First-principles data

Calculations on Ge4As3PSe4 [P1] with HSE06+D3(BJ) yield an average volume per atom of 23 Å³ per atom.
With SCAN+rVV10, we obtain for monoclinic AlB₂N₃ [Cm] an average volume per atom of 9 Å³ per atom.
Calculations on tetragonal Cs₄TlBr₅ [I4] with MACE-MPA-0 (machine-learned potential) yield an average volume per atom of 48 Å³ per atom.
Calculations on Si3C [P3m1] (at 10 GPa) with Tersoff (force field) yield an average volume per atom of 13 Å³ per atom.
Calculations on Ta6C5 [C2/m] (-2% biaxial strain in the (001) plane) with HSE06 yield an average volume per atom of 12 Å³ per atom.
With PBEsol, we obtain for orthorhombic MgMn₂O₃ [Immm] (remark: not the ground state) an average volume per atom of 10 Å³ per atom.
Calculations on MgPtCuIn [F-43m] with PBEsol yield an average volume per atom of 16 Å³ per atom.
With PBEsol, we obtain for monoclinic Ru₁₀SiGe [C2/m] an average volume per atom of 13 Å³ per atom.
With HSE06, we obtain for tetragonal CsRb₂ReO₄ [I4̄] an average volume per atom of 23 Å³ per atom.
With LDA, we obtain for hexagonal PdInSn [P6₃mc] an average volume per atom of 21 Å³ per atom.
Experimentally, NiSn (P63/mmc) has a volume of 18.18 Å³/atom (diffraction). Calculations on orthorhombic NiSn [Cmcm] with HSE06 yield an average volume per atom of 16 Å³ per atom.
Calculations on orthorhombic Ba₃Sr₄O₇ [Immm] with MACE-MPA-0 (machine-learned potential) yield an average volume per atom of 19 Å³ per atom.
Calculations on Ag2HgSiS3Te [Cm] with LDA yield an average volume per atom of 23 Å³ per atom.
Calculations on orthorhombic TiMo₅IrAg [Pmm2] with r²SCAN yield an average volume per atom of 16 Å³ per atom.
Calculations on tetragonal Na₄SeS [P4/mmm] (1:1 superlattice) with PET-MAD-S 1.6+D3(BJ) (machine-learned potential) yield an average volume per atom of 24 Å³ per atom.
Calculations on TiPt2Se6 [P-3m1] (at 2 GPa) with r2SCAN+D3(BJ) yield an average volume per atom of 21 Å³ per atom.
When In2Te3 (F-43m) is measured, the volume is 35.18 Å³/atom (diffraction). Calculations on Bi2Te3-type indium sesquitelluride with rVV10 yield an average volume per atom of 32 Å³ per atom.
With MACE-MPA-0 (machine-learned potential), we obtain for SrZnOTe [P63mc] an average volume per atom of 24 Å³ per atom.
When unstrained TaIr (Pmma) is measured, the volume is 15.47 Å³/atom (diffraction). Calculations on L10 TaIr (+1.5% uniaxial strain parallel to [100]) with r²SCAN yield an average volume per atom of 16 Å³ per atom.
In experiments on unstrained MnFe2Si (Fm-3m), the volume is 10.92 Å³/atom (diffraction). Calculations on MnFe2Si [Fm-3m] (-1.5% uniaxial strain along [001]) with AM05 yield an average volume per atom of 10 Å³ per atom.
Calculations on monoclinic Cs₂Na₂MgZnO₄ [C2] with MACE-MPA-0 (machine-learned potential) yield an average volume per atom of 17 Å³ per atom.
With MS-B86bl, we obtain for Ta2W2Cu [I4/mmm] an average volume per atom of 16 Å³ per atom.
With optB88-vdW, we obtain for orthorhombic TaNb₃Mo₄ [Pmmm] (+1.6% uniaxial strain parallel to [010]) an average volume per atom of 17 Å³ per atom.
Calculations on MgCd2Be2Te5 [I-4m2] with r²SCAN yield an average volume per atom of 30 Å³ per atom.
With MS1, we obtain for CsBaCl3 [P4/mbm] an average volume per atom of 41 Å³ per atom.
With PBEsol, we obtain for rhombohedral LiCdN [R3m] an average volume per atom of 14 Å³ per atom.
With r²SCAN, we obtain for orthorhombic Cu₂MgGeS₂Te₂ [Fmm2] an average volume per atom of 23 Å³ per atom.
With HSE03, we obtain for tetragonal Ba₂FeO₂F₂ [I4/mmm] an average volume per atom of 17 Å³ per atom.
With HSE06+D3(BJ), we obtain for triclinic BiSb₃S₄Br₄ [P1] an average volume per atom of 26 Å³ per atom.
With r²SCAN, we obtain for rhombohedral Sr₂Ir₃Ag [R3̄m] an average volume per atom of 20 Å³ per atom.
Calculations on InAlAsSb [Pmm2] (+2.4% uniaxial strain along [010]) with PBEsol yield an average volume per atom of 29 Å³ per atom.
Experimentally, Mg2FeH6 (Fm-3m) has a volume of 7.38 Å³/atom (diffraction). Calculations on cubic dimagnesium iron hexahydride [Fm3̄m] with PET-OMAD-S (machine-learned potential) yield an average volume per atom of 7 Å³ per atom.